{"compound": "InGaAsSb", "space_group": "P3m1", "method": "r2SCAN", "volume [Å³/atom]": 28.7}
{"compound": "Cu4AuAgSn4", "space_group": "Pm", "method": "r2SCAN", "remark": "doubtful: it includes the strain energy of another functional's geometry", "formation energy [eV/atom]": 0.09}
{"compound": "Ni2GeSi", "space_group": "Pmc21", "system": "uniaxially strained by -1.5% along [010], zero transverse strain", "method": "LDA (VWN)", "density of states within about 0.2 eV of the Fermi level [states/eV per atom]": 0.263}
{"compound": "antifluorite lithium selenide", "space_group": "Fm-3m", "system": "under biaxial strain of +0.5% in the (110) plane", "method": "PBE", "volume [Å³/atom]": 18.2, "experiment": "unstrained Li2Se (Fm-3m): volume = 18.05 Å³/atom (diffraction)"}
{"compound": "ScInGaN3", "space_group": "P3m1", "method": "PET-MAD-S 1.6 (machine-learned potential)", "bulk modulus [GPa]": 147}
{"compound": "InGaSb2", "space_group": "P3m1", "system": "+3% [1-100] uniaxial strain", "method": "RPBE+D3", "energy relative to the unstrained cell [meV/atom]": 5.430, "uniaxial stress, positive in tension [GPa]": 1.827}
{"compound": "Sn2SSe", "space_group": "P4/mmm", "system": "lattice parameters set to Cd2SSe values", "method": "PW91", "shear modulus (Hill average) [GPa]": 37.57, "Young's modulus (Hill average) [GPa]": 101.0, "elastic constant C11 [GPa]": 159.5, "elastic constant C12 [GPa]": 136.9, "elastic constant C13 [GPa]": 27.95, "elastic constant C33 [GPa]": 270.5}
{"compound": "Ta3N5", "space_group": "Cmcm", "system": "-3.6% biaxial strain in the (001) plane", "method": "TPSS", "mean electron effective mass [m_e]": 0.35}
{"compound": "Eu2GaAl3", "space_group": "R-3m", "system": "under biaxial strain of -0.75% in the (0001) plane", "method": "PBE", "net magnetic moment [μB/atom]": 2.32}
{"compound": "BaNiSTe", "space_group": "Pmm2", "system": "at 4 GPa", "method": "PBEsol", "longest distance from Te to its first shell of neighbours [Å]": 2.492, "change in volume [%]": -6.333}
{"compound": "CdAg2Sn", "space_group": "F-43m", "method": "LDA", "remark": "doubtful: it includes the strain energy of another functional's geometry", "formation energy [eV/atom]": 0.11}
{"compound": "L12 Ag3In", "method": "PBEsol", "volume [Å³/atom]": 17.7, "experiment": "volume = 17.79 Å³/atom (diffraction)"}
{"compound": "YSc3B4O12", "space_group": "R32", "method": "MACE-MPA-0+D3(BJ) (machine-learned potential)", "shear modulus (Hill average) [GPa]": 40.45, "Young's modulus (Hill average) [GPa]": 111.2, "elastic constant C11 [GPa]": 270.1, "elastic constant C12 [GPa]": 144.4, "elastic constant C13 [GPa]": 88.87, "elastic constant C33 [GPa]": 186.1}
{"compound": "ScInN2", "space_group": "C2/m", "system": "under biaxial strain of +1% in the (001) plane", "method": "PBEsol", "mean electron effective mass [m_e]": 0.45}
{"compound": "LiMnS2", "space_group": "C2/m", "method": "r2SCAN", "remark": "not the ground state", "net magnetic moment [μB/atom]": 0.00}
{"compound": "Be12Fe", "space_group": "I4/mmm", "method": "PET-OMat-S (machine-learned potential)", "formation energy [eV/atom]": -0.07}
{"compound": "GaSbSeTe2", "space_group": "Imm2", "method": "rev-vdW-DF2", "volume [Å³/atom]": 28.4}
{"compound": "Ge7Si3", "space_group": "R3m", "method": "PET-MAD-S 1.6 (machine-learned potential)", "remark": "without LO-TO splitting", "highest zone-center phonon frequency [cm-1]": 477}
{"compound": "wolframite-type indium tantalate", "method": "HSE03", "calculated band gap [eV]": 4.89}
{"compound": "Cu3IBr2", "space_group": "P-3m1", "method": "AM05", "volume [Å³/atom]": 19.7}
{"compound": "WSnS2Te2", "space_group": "P-6m2", "method": "rev-vdW-DF2", "volume [Å³/atom]": 23.8}
{"compound": "GaTaC2", "space_group": "P3m1", "method": "PBE", "density of states within about 0.4 eV of the Fermi level [states/eV per atom]": 0.289}
{"compound": "RhCuAl4", "space_group": "I422", "system": "+2% [110] uniaxial strain", "method": "LDA (VWN)", "density of states within about 0.2 eV of the Fermi level [states/eV per atom]": 0.412}
{"compound": "Li5VO4", "space_group": "Pmn21", "method": "PBE+U", "net magnetic moment [μB/atom]": 0.00}
{"compound": "SbBN2", "space_group": "P3m1", "method": "PBEsol", "volume [Å³/atom]": 10.6}
{"compound": "CuAu-ordered GaAlN2", "method": "WC", "volume [Å³/atom]": 11.2}
{"compound": "CdHgSSe", "space_group": "P3m1", "method": "PBEsol", "volume [Å³/atom]": 26.9}
{"compound": "Mg2LaPd9", "space_group": "R-3m", "method": "PET-OMat-S (machine-learned potential)", "shear modulus (Hill average) [GPa]": 28.91, "Young's modulus (Hill average) [GPa]": 80.20, "elastic constant C11 [GPa]": 174.7, "elastic constant C12 [GPa]": 99.84, "elastic constant C13 [GPa]": 78.86, "elastic constant C33 [GPa]": 199.0}
{"compound": "GaAl3O6", "space_group": "R3", "system": "under biaxial strain of +2.4% in the (0001) plane", "method": "PBE", "energy relative to the unstrained cell [meV/atom]": 15.64, "mean in-plane stress, positive in tension [GPa]": 11.46}
{"compound": "KLaGeO4", "space_group": "P4/nmm", "method": "MACE-MPA-0 (machine-learned potential)", "bulk modulus [GPa]": 99}
{"compound": "ZnSiO3 (zinc metasilicate)", "space_group": "Imm2", "system": "relaxed from the Cm phase", "method": "PBEsol", "calculated band gap [eV]": 2.54}
{"compound": "In2GaS3", "system": "sheet", "method": "HSE06@PBE", "calculated band gap [eV]": 2.84}